crystal	space group	method	result	observed
HfCaN₂	R3̄m, rhombohedral	r²SCAN	computed least direct gap 1.66 eV	-
KNiF6	R-3m	r²SCAN+U	density 3.19 g/cm³	-
SrFe₂Se₄O₁₂	P2/m, monoclinic	r²SCAN+U	largest atomic moment 4.02 μB; magnetisation 0.00 T; lead of parallel spins over the best other order -11 meV per magnetic atom	-
CsK2Cu3Sb2	R-3m	r²SCAN	formation energy -0.31 eV/atom	-
YKCs₂Cl₆	Fm3̄m, cubic	r²SCAN+rVV10	volume 33.9 Å³/atom	-
NiBr₂	R3̄m, rhombohedral	r²SCAN+rVV10	largest atomic moment 1.53 μB; magnetisation 0.00 T; lead of parallel spins over the best other order -5 meV per magnetic atom	ordered moment = 2 μB (for Ni)
Mn₉O₁₀	C2/m, monoclinic	r²SCAN+U	density 5.13 g/cm³; energy above competing phases 45 meV/atom; states at Fermi level 0.25 per eV per atom	-
Pt₆Rh₃B	P31m, trigonal	r²SCAN	density 17.37 g/cm³; energy above competing phases 46 meV/atom; cohesive energy 5.73 eV/atom; states at Fermi level 1.06 per eV per atom	-